Computed values

Crystal	Symmetry	Case	Theory	Remark	Result	observed
scheelite-type CaMoO4	I41/a	-	HSE06 hybrid DFT	the highest of several in any direction	LO phonon frequency at Γ 943 cm-1	-
AlB2-type uranium diboride	-	-	PBE0	-	local spin moment on U 1.13 μB	-
SrSn2Se4	Fdd2	-	B3LYP	it relaxed far from the starting structure	atomic volume 35 Å^3/atom	volume 28.99 Å³/atom (293 K, diffraction)
α-antimony tetroxide	-	-	r²SCANh	-	formation energy -1.5 eV atom⁻¹	formation enthalpy -453.6 kJ/mol (298 K, Kubaschewski thermochemical tables)
rutile FeF2	P42/mnm	-	HSE06+D3	D3 may have made this false	atomic volume 12 Å^3/atom	volume 12.17 Å³/atom (diffraction)
barium zinc tungstate	Fm-3m	-	r²SCAN+D3	-	atomic volume 13 Å^3/atom	volume 13.37 Å³/atom (diffraction)
boron carbide	Cm	-	PET-OMat (a learned potential that was trained on PBE), at its own relaxed structure and not DFT's	-	formation energy -0.1 eV atom⁻¹	B4C (R-3m): formation enthalpy -71.13 kJ/mol (298 K)
copper metaborate	I-42d	-	r²SCAN+U	-	local spin moment on Cu 0.73 μB	-
lawrencite (ferrous chloride)	-	-	PBE0	-	local spin moment on Fe 3.62 μB	ordered moment 4.4 μB (hexagonal, for Fe, neutron diffraction)
YAG (Y3Al5O12)	Ia-3d	-	r²SCAN+D3	-	atomic volume 11 Å^3/atom	volume 10.77 Å³/atom (293 K, diffraction)
filled skutterudite PrRu4P12	-	-	HSE06+D3	-	atomic volume 15 Å^3/atom	-
211 MAX phase vanadium aluminum carbide	-	-	HSE06 hybrid DFT	the same as without the splitting, since it is a metal in HSE06	NAC-corrected ω_max at Γ 719 cm-1	-
Gd3Ga5O12 garnet	-	-	r²SCANh	-	bulk modulus K 179 GPa	bulk modulus 169 GPa (X-ray diffraction in a diamond-anvil cell to 10.2 GPa)
trigonal tellurium	P3121	-	DFT (PBE)	-	theoretical smallest valence-to-conduction band separation at the same k-point 0.19 eV	band gap 0.33 eV
jamesonite (Pb4FeSb6S14)	-	-	r2SCAN meta-GGA	-	bulk modulus K 29 GPa	-
half-Heusler GdPdBi	-	-	optB88-vdW	in its own antiferromagnetic order	magnetic moment per atom 0.0 μ_B/atom	-
celestine (strontium sulfate)	Pnma	-	r²SCANh	-	theoretical smallest valence-to-conduction band separation at the same k-point 8.05 eV	-
hcp technetium	-	-	PBE0	-	unit cell dimension a 2.722 Å; length of lattice vector c 4.342 Å	a = 2.738, c = 4.394 Å (hcp, A3, 293 K)
hcp Re	P63/mmc	-	r2SCAN meta-GGA	-	elastic modulus C33 710 GPa; elastic modulus C44 157 GPa; elastic modulus C66 182 GPa	C33 717 GPa (hexagonal, single crystal, 293 K, ultrasonic), C44 163 GPa (hcp, single crystal), C66 171.4 GPa (hexagonal, single crystal, 298 K)
cubic Laves phase NbCr2	-	-	PBE0	-	magnetic moment per atom 0.0 μ_B/atom	-
alpha-beryllium bromide	-	-	r²SCAN-L	-	atomic volume 28 Å^3/atom	volume 26.77 Å³/atom (diffraction)
zircon-type ytterbium orthovanadate	-	-	PBE+U	-	unit cell dimension a 7.143 Å; length of lattice vector c 6.302 Å	a = 7.043, c = 6.247 Å (powder)
pyrite-type rhodium diselenide	-	-	vdW-DF-cx	-	theoretical band gap 0.0 eV	RhSe2 (phase not stated): optical gap 0.6 eV (298 K)
defect chalcopyrite mercury gallium selenide	-	-	r²SCAN+rVV10	-	theoretical band gap 1.4 eV	band gap 1.95 eV (defect chalcopyrite, 298 K)
rhombohedral TiF3	R-3c	-	r²SCAN+rVV10	-	theoretical smallest valence-to-conduction band separation at the same k-point 0.63 eV	-
manganese bismuth telluride	R-3m	-	revPBE+D3	D3 may have made this false	NAC-corrected ω_max at Γ 157 cm-1	-
delafossite CuInO2	R-3m	-	r2SCAN meta-GGA	-	NAC-corrected ω_max at Γ 715 cm-1	-
orthorhombic barium carbonate	Pnma	-	DFT (PBEsol)	-	formation energy -2.4 eV atom⁻¹	formation enthalpy -1216 kJ/mol (298 K)
beta-strontium cyanamide	-	r²SCAN-relaxed geometry	HSE06 hybrid DFT	-	theoretical smallest valence-to-conduction band separation at the same k-point 5.37 eV	-
HoNiSb	F-43m	on the r2SCAN structure	PBEsol+DMFT at 600 K with a fixed double counting, paramagnetic	4f levels left out	theoretical band gap 0.2 eV	band gap 0.15 eV (thermal activation gap)
ZnTe	F-43m	-	HSE06, corrected for spin-orbit coupling	-	theoretical band gap 1.8 eV	band gap 2.39 eV (2 K)
TaNi3	P21/m	-	r2SCAN meta-GGA	-	cohesive energy (Ec) 5.79 eV atom⁻¹	-